1. B2 AuZn (space group No. 221): rSCAN bulk modulus 135 GPa; vs experiment: bulk modulus 122 GPa (neutron scattering in a pressure cell)
2. Cu₄AgCl₅ (space group No. 71): PET-OMat-S (machine-learned potential) lowest optical phonon at the zone centre (negative if imaginary) -134.1 cm⁻¹
3. MgZn2S2Se (space group P3m1), +1.5% biaxial strain in the (0001) plane: LAK energy relative to the unstrained cell 3.952 meV/atom, mean in-plane stress, positive in tension 1.941 GPa
4. AlGaMgO₄ (space group No. 160): DFT (PBE) lattice constant a 3.174 Å, lattice constant c 25.60 Å, density 4.128 g/cm³, mean distance to the nearest neighbour 1.946 Å
5. TiMo₂ReS₈ (space group No. 187), +4.5% shear, axes [112̄0] and [11̄00]: rev-vdW-DF2 mean distance to the nearest neighbour 2.399 Å, shortest distance from Re to its first shell of neighbours 2.381 Å, longest distance from Re to its first shell of neighbours 2.399 Å
6. yttrium thiophosphate (space group No. 82): HSE03 calculated smallest direct gap 2.790 eV
7. Sc₂TaNbO₈ (space group No. 1): MACE-MPA-0 (machine-learned potential) volume 12.1 Å³/atom
8. HfMoTe₄ (space group No. 6), constrained to the WMoTe₄ lattice: rVV10 mean distance to the nearest neighbour 2.819 Å, mean distance from the Hf site to its 8 nearest neighbours 3.044 Å
9. GaAlBi₂ (space group No. 115): r²SCAN+rVV10 calculated band gap 0.00 eV
10. Ta₂WMoP₄ (space group No. 25), uniaxially strained by -0.5% along [100]: DFT (r2SCAN) volume 15.1 Å³/atom
11. WTaSe₂Te₂ (space group No. 156): r²SCAN+rVV10 density of states within about 0.2 eV of the Fermi level 0.499 states/eV per atom
12. GeHfO2S (space group P4/mmm): SevenNet-0 (machine-learned potential) volume 16.7 Å³/atom
13. Sr (space group P63/mmc): DFT (PBE) lowest optical phonon at the zone centre (negative if imaginary) 29.81 cm⁻¹
14. L11 PtCu (space group No. 166), uniaxially strained by -2% along [0001]: MEAM (force field) energy relative to the unstrained cell 2.347 meV/atom, uniaxial stress, positive in tension -2.722 GPa
15. nickel fluoride, nanosheet: hybrid DFT (HSE06) calculated band gap 6.11 eV
16. Ta₃Nb₂C₅ (space group No. 166), (0001) biaxial strain, ε = -0.5%: DFT (r2SCAN) calculated band gap 0.00 eV
17. MgZnIn₄O₈ (space group No. 216): DFT (PBEsol) volume 12.8 Å³/atom
18. B5P4Sb (space group Imm2): PET-MAD-S 1.6 (machine-learned potential) shear modulus (Hill average) 139.0 GPa, Young's modulus (Hill average) 322.9 GPa, Poisson's ratio (Hill average) 0.162, Vickers hardness (empirical estimate) 20.99 GPa, longitudinal speed of sound in a polycrystal 9.398 km/s, transverse speed of sound in a polycrystal 5.970 km/s
19. NbW₂S₆, nanosheet, biaxial strain ε∥ = +2%: DFT (PBE) work function 5.81 eV
20. TbCuIn (space group No. 189), biaxially strained by -2.25% in the (0001) plane, cell otherwise fixed: DFT (PBEsol) calculated band gap 0.00 eV
21. InAlSb₂ (space group No. 115), biaxially strained by -2.25% in the (001) plane, cell otherwise fixed: MACE-MPA-0 (machine-learned potential) (remark: without LO-TO splitting) top optical phonon 299 cm-1
22. ZnSnO₂ (space group No. 6): PBEsol+U calculated band gap 0.47 eV
23. CuGaAsCl (space group No. 24), (100) biaxial strain, ε = -1.6%: DFT (PBE) (remark: doubtful: the gap is so narrow that the bands may be inverted) hole mass (harmonic mean over directions) 0.944 m_e
24. gallium phosphide (space group No. 187): DFT (PBE) volume 18.1 Å³/atom; vs experiment: GaP (F-43m): volume 20.24 Å³/atom (diffraction)